Calculated properties

We ran HISS+SOC on a (010) slab of ScYTe3 (space group P21/m, no. 11) (6.3 Å thick film) and found that its calculated band-gap energy is 1.63 eV.
We ran DFT-r2SCAN on a (100) slab of PdY2Ge2 (space group P4/mbm, no. 127) (13.5 Å thick film) and found that its density of electronic states g(E) within roughly 0.2 eV on either side of the Fermi level is 0.537 states/eV per atom.
When a neutral Ni vacancy in Ni2SrSi2N (space group I4/mmm, no. 139) (relative to the pure elements, supercell of 30 atoms) is calculated with DFT-PBEsol, the formation enthalpy is 2.08 eV.
When a (101) film of YNi2Cu4 (about 8 Å thick (on the ordered crystal's own axes), with Au for the outermost Cu) is calculated with MS-PBEl, the density of electronic states g(E) within roughly 0.2 eV on either side of the Fermi level is 0.629 states/eV per atom.
We ran HSEsol on Bi3CuO6 (space group P2/m, no. 10) and found that its calculated smallest valence-to-conduction band gap at the same k-point is 1.550 eV.
When In substituting for Sc in BiSc2Se (space group R-3m, no. 166) (1/14 substitution) is calculated with DFT-r2SCAN, the unit-cell edge length a is 4.094 angstrom, the c-axis lattice parameter is 20.01 angstrom, the average distance from the dopant site to its 6 nearest neighbors is 3.064 angstrom and the per-atom volume change ΔV/V0 is 2.786 %.
When B2 AgY is calculated with DFT-r2SCAN, the density of electronic states g(E) within roughly 0.4 eV on either side of the Fermi level is 0.694 states/eV per atom.
When Cd3Zn2S3Te2 (space group Cm) is calculated with DFT-PBEsol, the volume is 25.7 A^3/atom.
We ran DFT-HSE06 on TiP4 (space group Cmmm, no. 65) and found that its volume is 15.9 A^3/atom.
We ran SevenNet-l3i5 (machine-learned potential) on PtSr3 (space group P6322, no. 182) and found that its arithmetic mean of the Voigt and Reuss shear moduli is 9.38 GPa, its aggregate Young's modulus Y (VRH) is 24.33 GPa, its elastic modulus C11 is 30.69 GPa, its elastic modulus C12 is 13.19 GPa, its elastic modulus C13 is 14.37 GPa and its elastic modulus C33 is 34.73 GPa.
When undoped ZnYAsO (P4/nmm) is measured, the band gap is 1.9 eV (optical). When a neutral As vacancy in ZnYAsO (space group R-3m, no. 166) (32-site supercell) is calculated with DFT-HSE06, the calculated largest energy gap near the Fermi level is 0.363 eV and the calculated ε(lowest unoccupied) − ε(highest occupied) is 0.000 eV.
When a (11-20)-oriented film of La3Ba (about 11 Å thick, with europium in place of the outermost barium) is calculated with HSE12s, the work function Φ is 2.82 eV.
We ran DFT (LDA) on a (010) slab of GaIn2Mg3 (space group Cmmm, no. 65) (13.6 Å thick film) and found that its work function Φ is 4.07 eV.
When Re substituting for Mn (8-fold site) in Mn3Al4 (space group I4/mmm) (1 in 15) is calculated with DFT-PBEsol, the substitution energy is 0.40 eV.
When In on a lattice site in hcp silver (1/36 substitution) is calculated with DFT-r2SCAN (remark: doubtful), the density of electronic states g(E) within roughly 0.4 eV on either side of the Fermi level is 0.232 states/eV per atom.
When Zn substituting for Au in Cu3Au2Pt2 (space group P-1, no. 2) (1/8 substitution) is calculated with BEEF-vdW (remark: doubtful: it includes the strain energy of another functional's geometry), the substitution energy is -0.73 eV.
We ran DFT-r2SCAN on a (010) slab of MnCuSrTe3 (space group P21/m, no. 11) (6.2 Å thick film) and found that its density of electronic states g(E) within roughly 0.2 eV on either side of the Fermi level is 0.235 states/eV per atom, its spin polarization near the Fermi level is 94.39 % and its maximum spin magnetic moment on a single atom is 4.338 μB.
We ran PET-OMat-S (machine-learned potential) on ZrTiTe3 (space group P21/m) and found that its arithmetic mean of the Voigt and Reuss shear moduli is 29.22 GPa, its aggregate Young's modulus Y (VRH) is 71.95 GPa, its Poisson's ratio (Hill) is 0.231, its longitudinal acoustic velocity (polycrystalline average) is 3.585 km s⁻¹, its speed of sound (shear waves, polycrystal) is 2.120 km s⁻¹ and its Debye characteristic temperature from elastic data is 234.1 K.
When a (100) slab of ScGeTaO6 (space group P42nm, no. 102) (7.0 Å thick film) is calculated with DFT-r2SCAN, the surface formation energy is 1.22 J m⁻².
We ran rMS-RPBEl on a (100) slab of InRh3 (space group Pmmn, no. 59) (4.5 Å thick film) and found that its density of electronic states g(E) within roughly 0.2 eV on either side of the Fermi level is 0.925 states/eV per atom.
When Zn substituting for Al in AlSc3O (space group Pm-3m, no. 221) (1/8 substitution) is calculated with optB88-vdW (remark: doubtful: it includes the strain energy of another functional's geometry), the substitution energy is 0.25 eV.
When Au6Ag2Ge (space group Cmmm) is calculated with TM (remark: doubtful: it includes the strain energy of another functional's geometry), the formation enthalpy is 0.04 eV per atom.
We ran DFT-PBEsol on Eu2Hf2O7 (space group Fd-3m) and found that its unit-cell edge length a is 10.52 angstrom.
We ran PET-OMAD-S (machine-learned potential) on a neutral W vacancy (site 1 of 2) in W2NbTiN4 (space group Pmm2, no. 25) (relative to the pure elements, supercell of 32 atoms) and found that its formation enthalpy is -0.51 eV.
We ran DFT-HSE06 on a neutral C vacancy in NbTi3C2N2 (space group Cmmm, no. 65) (32-site supercell) and found that its density of electronic states g(E) within roughly 0.4 eV on either side of the Fermi level is 0.304 states/eV per atom.
We ran DFT-PBEsol on Hg6S2Se3Te (space group P-4m2, no. 115) and found that its calculated ε(lowest unoccupied) − ε(highest occupied) is 0.000 eV.
We ran HSE12s on a (110) slab of ordered W0.625Mo0.375 (space group P4/mmm, no. 123) (11.1 Å thick film) and found that its work function Φ is 4.78 eV.
We ran DFT-PBEsol on Hf3Zr2MnGaSb2 (space group Amm2) (remark: doubtful: the cell and its end members may not have kept one structure) and found that its ΔH_mix relative to Hf3Zr3GaSb2 (P-62m) and Hf3Mn3GaSb2 (P-62m) is 57.29 meV/atom.
When a (0001) slab of 1T-NiLi2O2 (9.9 Å thick film) is calculated with WC, the maximum spin magnetic moment on a single atom is 1.540 μB.
We ran DFT-r2SCAN on MoTi4 (space group I4/m, no. 87) and found that its unit-cell edge length a is 7.247 angstrom, its c-axis lattice parameter is 3.202 angstrom, its ρ_calc is 5.677 g cm⁻³, its ⟨dNN⟩ is 2.661 angstrom and its smallest interatomic separation is 2.661 angstrom.
When neutral Zn on the Ga site (site 1 of 3) in Ga4ZnCu3Ca2 (space group P-4m2, no. 115) (30-site supercell) is calculated with BEEF-vdW, the density of electronic states g(E) within roughly 0.4 eV on either side of the Fermi level is 0.417 states/eV per atom.
We ran SG4 on CdK2Rb2P2 (space group R-3m, no. 166) and found that its electron effective mass is 0.26 m_0.